Simulation summary

At the GGA-PBEsol level, RuIrO4 (Cmmm, No. 65) shows a formation energy from the elements of -1.04 eV/atom. According to GGA-PBE, alpha-silicon nitride (P31c, No. 159) has a lattice constant a of 7.812 Å and a unit cell dimension c of 5.662 Å. In experiments on it, a = 7.75, c = 5.62 Å (α). According to r²SCAN, PtGeO3 (010) (Cc, No. 9) (17.6 Å film) has a calculated band gap Eg of 0.66 eV. At the PBEsol+D3 level, Pb substituting for In (site 1 of 2) in In2Ga2SSe3 (P3m1) (12.5% Pb) (remark: doubtful: the moment doesn't fit the electron count, so bands are partly filled on this k-mesh) shows a calculated energy of the lowest unoccupied state relative to the highest occupied state of 0.000 eV. According to r2SCAN+rVV10, NiCu2 (Immm, No. 71) (remark: doubtful) has a mean density of states in a window of roughly ±0.4 eV centred on EF of 0.741 states/eV per atom. According to GGA-PBE, Bi4Se2S3Te (Cm, No. 8) (remark: doubtful: it includes the strain energy of another functional's geometry) has a formation energy from the elements of -0.29 eV/atom. At the GGA-PBEsol level, zirconium-site scandium in HfZrTiN3 (P3m1, No. 156) (25% Sc) shows a mean density of states in a window of roughly ±0.4 eV centred on EF of 0.331 states/eV per atom. At the r²SCAN level, nitrogen-site silicon in lithium nitride hydride (I4_1/a, No. 88) (1 in 10) shows a cell spin magnetic moment of 1 Bohr magnetons and a largest atomic spin magnetic moment of 0.233 Bohr magnetons. According to GGA-PBE, B1 barium telluride (110) (10.0 Å film) has an ionization energy of 4.07 eV. Measurements on BaTe (cubic, Fm-3m) find an ionisation energy of 4.8 eV (298 K, photoelectric threshold). According to GGA-PBEsol, zirconium titanate (001) (P2/c, No. 13) (10.2 Å film) has an ionization energy of 6.14 eV. According to GGA-PBE, calcium nitride fluoride (R-3m, No. 166) has a calculated direct gap Eg,dir of 1.999 eV. According to GGA-PBEsol, wurtzite SiGe (10-10) (16.9 Å film, hydrogen-capped) has a calculated band gap Eg of 0.54 eV. Experimentally, Si0.5Ge0.5 (alloy, amorphous) has an optical gap of 1.43 eV (film, hydrogenated a-Si,Ge:H, about 50 at.% Ge, magnetron sputtered, Tauc plot). According to PET-OMat-S (machine-learned potential), TiMoCo2Si2 (Pmc2_1, No. 26) has a formation energy from the elements of -0.69 eV/atom. At the r²SCAN level, monoclinic cobalt monogermanide shows a mean density of states in a window of roughly ±0.2 eV centred on EF of 0.502 states/eV per atom. According to MACE-MPA-0 (machine-learned potential), a neutral Se-on-Te antisite in a sheet of PbSnSe2Te (35-atom cell, from the pure elements) has a ΔEf of -0.25 eV. According to GGA-PBE, a (100) slab of indium antimonide (about 8 Å thick, with Bi for the outermost Sb) has a mean density of states in a window of roughly ±0.2 eV centred on EF of 0.512 states/eV per atom. According to GGA-PBEsol, a (001) slab of CoFe (about 8 Å thick ({110} on the underlying cubic axes)) has a lattice constant a of 2.781 Å, a b-axis lattice constant of 3.954 Å, a mean NN distance of 2.370 Å and a thickness between the outermost atoms of 5.822 Å. At the SevenNet-0 (machine-learned potential) level, Cd3F2Br2Cl2 (Fmmm, No. 69) shows a V/N of 29.9 Å3/atom. At the PET-OMat-S+D3(BJ) (machine-learned potential) level, Bi substituting for Mo (next to 6 S) in MoSSe (P-6m2) (1 in 8) shows a ΔE_sub of 5.36 eV. At the GGA-PBEsol level, TiMoSi2 (P21/m) shows a V/N of 14.2 Å3/atom. At the GGA-PBE level, the (111) surface of Mg2Si (Fm-3m) (14.6 Å film) shows a calculated direct gap Eg,dir of 1.539 eV. As measured, bulk Mg2Si (Fm-3m) has a smallest direct gap of 2.17 eV (roughly, at 77 K, by reflectivity). According to GGA-PBE, the (001) surface of diamond-cubic Ge (Fd-3m) (7.2 Å film, hydrogen-capped) has a calculated direct gap Eg,dir of 1.388 eV. At the LDA level, γ-stannous fluoride (P4_12_12, No. 92) shows a calculated largest energy gap near the Fermi level of 3.135 eV and a calculated energy of the lowest unoccupied state relative to the highest occupied state of 3.135 eV. At the GGA-PBEsol level, WTaSeTe3 (Pm, No. 6) shows a calculated band gap Eg of 0.00 eV.